DFT results

| compound | symmetry | system | method | IP [eV] | observed |
|---|---|---|---|---|---|
| strontium sulphide (SrS) | - | (110)-oriented film, ~8 Å thick, outermost Sr replaced by Ba | optB88-vdW | 3.78 | - |
| diamond cubic Si | Fd-3m | (001) surface, 5.4 Å film, hydrogen-capped | DFT-LDA | 5.45 | - |
| AlGa$_2$Se$_2$S | - | 2D slab | PBE0@PBE | 6.82 | - |
| (11$\bar{2}$0)-oriented In$_3$NAs$_2$ surface | P3m1 | 8.0 Å slab | DFT-LDA | 5.19 | - |
| (0 0 1)-oriented alpha-cristobalite-like carbon dioxide surface | - | 5.6 Å slab | PBE+D4 | 9.05 | - |
| (0 0 1)-oriented GeSiN$_2$O surface | P2$_1$ | 4.8 Å slab | r2SCAN+D3(BJ)-ATM | 6.68 | - |
| (1 1 0)-oriented Li$_2$ClF surface | P4/mmm | 11.8 Å slab | DFT-LDA | 7.55 | - |
| boron nitride (BN) | - | 2D slab | DFT (PBE) | 5.82 | - |
| argutite (germanium oxide) | - | (1 0 1) surface, 9.7 Å slab | TPSS | 7.40 | - |
| sodium hydride (NaH) | Fm$\bar{3}$m | (1 1 0) surface, 8.5 Å slab | revPBE | 3.97 | - |
| SrCd2PSb | P3m1 | (11-20) surface, 9.0 Å film | DFT (PBEsol) | 4.07 | - |
| (0 1 0)-oriented In$_3$AlGaP$_5$ surface | Cm | 6.0 Å slab | HSE06@PBE | 5.77 | - |
| (11$\bar{2}$0)-oriented Zn$_2$STe surface | P3m1 | 8.1 Å slab | PBEsol+D3(BJ) | 5.49 | - |
| (11$\bar{2}$0)-oriented HgZnSe$_2$ surface | P3m1 | 6.2 Å slab | DFT (PBEsol) | 5.71 | - |
| (1 0 0)-oriented Hf$_4$CP$_4$ surface | I4/mmm | 4.5 Å slab | DFT (PBE) | 4.45 | - |
| (1 0 0)-oriented BaCdSbF surface | P4/nmm | 7.0 Å slab | DFT (PBE) | 3.22 | - |
| (0 0 1)-oriented Mg$_2$ZnO$_3$ surface | Immm | 9.1 Å slab | PW91 | 4.10 | - |
| (11$\bar{2}$0)-oriented SnGeSi surface | P3m1 | 8.3 Å layer with hydrogen surface passivation | DFT (PBEsol) | 4.50 | - |
| GeCrTe$_3$ | - | $\mathrm{Ga_{Cr}}$ in a sheet, substitution level 1/6 | DFT (PBE) | 4.96 | - |
| Ge$_2$SSe | P2$_1$/m | 2D slab, 2L | DFT-LDA | 4.59 | Ge2SSe (alloy, Pnma): ionisation energy 5.6 eV (XPS) |
| HZO (HfZrO$_4$) | P2$_1$/m | (0 1 0) surface, 3.6 Å slab | HSE06@PBE | 7.25 | - |
| (0 0 1)-oriented AgTaS$_3$ surface | Pnma | 18.4 Å slab | DFT (PBEsol) | 5.69 | - |
| indium monosulfide (InS) | - | 2D slab | HSE06 hybrid DFT | 6.85 | - |
| titanium orthosilicate (TiSiO$_4$) | Cmmm | (0 1 0) surface, 12.5 Å slab | PBE+U | 7.51 | - |